DFT results

According to GFN1-xTB (tight binding), platinum nickel silicide (PtNi7Si8) (space group #8) (remark: doubtful: it relaxed to a cell whose proportions differ from the given one's by over 8%) has a V/N of 14 Å³/atom.

According to PBEsol, hcp Co (space group P63/mmc) has a minimum optical phonon frequency ω_min at the Γ point (imaginary modes negative) of 163.6 cm⁻¹.

According to PET-MAD-S 1.6 (machine-learned potential), tin lead silicide (Sn2PbSi) (space group #115) has an enthalpy of formation of 0.2 eV/atom.

According to HSE06@PBE, SnGe2SiO8 (space group #143) (at p = 10 GPa) has a calculated band gap of 5.0 eV.

At the PET-OMat-S (machine-learned potential) level, palladium platinum nickel silicide (Pd3PtNiSi5) (space group #99) shows an elastic tensor component C44 of 11.93 GPa, a ν (Hill average) of 0.469, a longitudinal sound velocity vl (polycrystalline) of 4.601 km/s, a transverse wave speed cT in a polycrystalline solid of 1.111 km/s and a θD from elastic constants of 157.6 K.

At the revTPSS level, intermetallic LiIr (space group #187) shows a calculated band gap of 0.0 eV.

At the HSE03 level, 4H-SiC (space group P63mc) shows a calculated minimum direct band gap of 4.176 eV. Measurements on SiC (cubic, F-43m) find a smallest direct gap of 6.0 eV (300 K).

At the PBEsol level, Ta4HfNbC2N4 (space group #156) (remark: doubtful: it includes the strain energy of another functional's geometry) shows an enthalpy of formation of -1.0 eV/atom.

According to SevenNet-l3i5 (machine-learned potential), sodium manganese indium sulfide (NaMn2InS4) (space group #121) has a bulk modulus B0 of 47 GPa.

According to PBEsol, SiGe (space group P63/mmc) (remark: doubtful) has a N(E) within ~0.2 eV of EF of 0.344 states/eV per atom.

At the PBEsol level, hafnium(III) nitride (space group #194) (biaxially strained by -2% in the (0001) plane) shows a N(E) within ~0.2 eV of EF of 0.277 states/eV per atom.

At the PBEsol level, barium magnesium phosphide (BaMg2P2) (space group #164) (biaxially strained by +1.5% in the (0001) plane) shows an ε⊥ (normal to the (0001) plane) of -0.874 %.

At the LDA level, perovskite lanthanum yttriate (initial space group Pna21) (remark: doubtful: it includes the strain energy of another functional's geometry) shows an enthalpy of formation of -3.8 eV/atom.

At the PET-OMat-S (machine-learned potential) level, lithium hafnium cobalt phosphide (Li2HfCoP2) (space group #115) shows a minimum optical phonon frequency ω_min at the Γ point (imaginary modes negative) of 123.1 cm⁻¹.

At the LDA level, antiperovskite Ca3SnO (space group Pm-3m) shows a V/N of 21 Å³/atom. As measured, it has a volume of 22.59 Å³/atom (diffraction).

According to PBE, intermetallic Hf3FePd2Ga3 (space group #174) has an enthalpy of formation of -0.7 eV/atom.

At the PW91 level, intermetallic IrSn2 (space group #225) (at p = 3 GPa) shows a N(E) within ~0.2 eV of EF of 0.448 states/eV per atom and a Fermi-surface average of vF of 7.429 10⁵ m/s.

According to rev-vdW-DF2, intermetallic CuInAg (space group #107) has a V/N of 17 Å³/atom.

At the PBEsol level, potassium aluminum zirconium oxide (KAlZr2O6) (space group #38) shows a V/N of 18 Å³/atom.

At the PBE level, KLiNb2O6 (space group R32) shows a V/N of 12 Å³/atom.

According to optB88-vdW, infinite-layer SrFeO2 (ferromagnetic (110) planes stacked antiferromagnetically) has a N(E) within ~0.4 eV of EF of 0.391 states/eV per atom, a highest spin magnetic moment among all atomic sites of 3.296 Bohr magnetons and an energy relative to the ferromagnetically initialized state of 100.2 meV per Fe atom. In the lab, SrFeO2 (P4/mmm) shows an ordered moment of 3.6 μB (for Fe, at 10 K, by neutron diffraction, on a powder).

At the rev-vdW-DF2 level, Ge2InGaTe5 (space group #156) shows an enthalpy of formation of -0.1 eV/atom.

At the PBEsol level, lutetium zirconium selenide (Lu3ZrSe4) (space group #221) (remark: doubtful) shows a N(E) within ~0.2 eV of EF of 0.627 states/eV per atom.

According to PBEsol, ScF3 (space group R-3c) has a V/N of 16 Å³/atom. Experimentally, ScF3 (Pm-3m) has a volume of 16.15 Å³/atom (300 K, diffraction).